Benchmark for NdNiB5O10 (P21/c)

Volume: calculated: r²SCAN 9.11 Å³/atom; r²SCAN+U 9.13 Å³/atom | expt.: 9.06 Å³/atom (diffraction)